Computed values

Task: estimate the r2SCAN+U+rVV10 result for trigonal Mn$_{12}$NiCl$_{20}$F$_6$ (space group P$\bar{3}$).
Answer: average volume per atom 21.1 Å3/atom

Task: estimate the r²SCAN result for orthorhombic V$_2$SrF$_6$ (space group Fddd).
Answer: largest site-resolved magnetic moment 2.24 μB, saturation magnetic polarisation J$_s$ 0.00 T and lowest energy among non-FM spin configurations, referenced to FM -59 meV per magnetic atom

Task: estimate the HSE06 with spin-orbit coupling result for tetragonal CuAcCl$_4$ (space group I4$_1$/a).
Answer: difference between the direct and fundamental band gaps (HSE06+SOC) 0.06 eV and SOC-induced band gap narrowing (HSE06) 0.00 eV

As measured, RbCr(C2O4)2·2H2O (C2/m) has a volume of 12.22 Å³/atom (293 K, diffraction).
Q: What does r²SCAN give for RbCr(C2O4)2·2H2O (space group C2/m)?
A: The average volume per atom is 12.2 Å3/atom.

Q: What does r2SCAN+D4 give for monoclinic HgIBr (space group Cm)?
A: The average volume per atom is 37.4 Å3/atom.

Task: estimate the r²SCAN result for orthorhombic MgYB$_8$ (space group Pmc2$_1$).
Answer: formation energy from the elements -0.35 eV/atom

Q: What does PBE give for Lu2WO6 (space group P42/mnm)?
A: The formation energy from the elements is -2.94 eV/atom.

Q: What does r²SCAN give for monoclinic AuNa$_3$O$_2$ (space group C2/m)?
A: The ρ$_{calc}$ is 4.54 g cm⁻³ and the ΔE vs. competing phases is 19 meV per atom.

Task: estimate the r2SCAN+rVV10 result for monoclinic MnAgP$_2$S$_6$ (space group C2).
Answer: formation energy from the elements -0.45 eV/atom

In the lab, SnTiNi2 (Fm-3m) shows a band gap of 0 eV (Heusler, a metal, no gap).
Q: What does PBEsol give for full-Heusler SnTiNi$_2$?
A: The calculated VBM–CBM gap is 0.00 eV.

Task: estimate the r2SCAN+rVV10 result for rhombohedral Zr$_3$CaSe$_6$Cl$_2$ (space group R$\bar{3}$m).
Answer: formation energy from the elements -1.86 eV/atom

Task: estimate the HSE06 result for calcite-type GaBO3 (space group R-3c).
Answer: calculated VBM–CBM gap 6.36 eV

Q: What does PBE give for cubic BiAgLi$_2$ (space group F$\bar{4}$3m)?
A: The ρ$_{calc}$ is 6.85 g cm⁻³, the ΔE vs. competing phases is 3 meV per atom, the E$_{coh}$ is 2.43 eV/atom and the density of states at the Fermi level is 0.061 per eV per atom.

Task: estimate the HSE06 result for rhombohedral Sn$_2$HgPtLu$_2$ (space group R3m).
Answer: formation energy from the elements -0.88 eV/atom

Q: What does PBE give for BaWIr5B2 (space group P4/mmm)?
A: The ρ$_{calc}$ is 14.61 g cm⁻³, the ΔE vs. competing phases is 46 meV per atom, the E$_{coh}$ is 7.00 eV/atom and the density of states at the Fermi level is 0.30 per eV per atom.

Q: What does r²SCAN give for orthorhombic YBO$_2$Se (space group Cmc2$_1$)?
A: The ρ$_{calc}$ is 3.60 g cm⁻³, the ΔE vs. competing phases is -2 meV per atom and the E$_{coh}$ is 6.42 eV/atom.